Simulation summary

compound; space group; case; method; remark; magnetic moment [μB per atom]; expt.
Co2PdPtCu4; P4mm; under biaxial strain of +1.5% in the (001) plane, other dimensions fixed; GGA-PBE; -; 0.49; -
CdMnSe2; C2/m; +0.5% (010) biaxial strain; GGA-PBEsol; -; 0.00; -
EuAu2Sn; Fm-3m; +1.2% (110) biaxial strain; GGA-PBEsol; -; 1.70; -
Ca3Co3B4O12; R3; -; r²SCAN; -; 0.14; -
MnPtAs; P-62m; spins alternating (0001) planes; GGA-PBE; -; 0.00; -
SnVS2Se2; -; nanosheet; r²SCAN; -; 0.18; -
Y2MnCoO6; P-6m2; +2% (11-20) biaxial strain; optB86b-vdW; not the ground state; 0.56; -
Pb2FeAsO6; Fm-3m; at 5 gigapascals; GGA-PBE; -; 0.50; -
Ba2FeNbO6; P4/mmm; +2% uniaxial strain along [100]; GGA-PBEsol; not the ground state; 0.39; -
RuCo2; P-3m1; in the RuIr2 lattice; GGA-PBE; -; 1.35; -
VCo2; P-3m1; -; GGA-PBE; -; 0.47; -
EuSr2Al2As4; C2/c; -; PBE+U; -; 0.78; -
ZrCrN2; P4/mmm; +1.5% (001) biaxial strain; GGA-PBEsol; -; 0.72; -
calcite-type NiCO3; -; +0.5% (0001) biaxial strain; mBJ; -; 0.00; -
AgCu2Co2; R3m; -; LDA; -; 0.67; -
PtCrO2; C2/m; -; LDA; -; 0.00; -
VNbO4; P21; +3% strain along the [100] axis, no transverse cell relaxation; GGA-PBEsol; -; 0.33; -
NiTiO3; R3c; -2% biaxial strain in the (0001) plane; r²SCAN; -; 0.00; unstrained NiTiO3 (R-3): saturation moment per atom 0.446 μB (in a saturating field, 1.5 K, pulsed-field magnetisation)
Ni3Fe; Pmmn; -; LDA; -; 1.10; Ni3Fe (Pm-3m): saturation moment per atom 1.183 μB (magnetic induction)
Fe3Pd2; P4/mmm; in the Fe3Ni2 lattice; GGA-PBE; -; 1.28; -
EuGeN2; P3m1; +2% (0001) biaxial strain; GGA-PBEsol; -; 1.67; -
CrN; I4/mmm; at 2.5 gigapascals; GGA-PBEsol; -; 0.00; -
GdRu2Si2; I4/mmm; -; GGA-PBEsol; -; 1.42; saturation moment per atom 1.4 μB (ThCr2Si2-type tetragonal, forced ferromagnetic, single crystal, 5 K, magnetization)
hcp Ni; -; -; GGA-PBEsol; -; 0.64; Ni (fcc, Fm-3m): saturation moment per atom 0.6 μB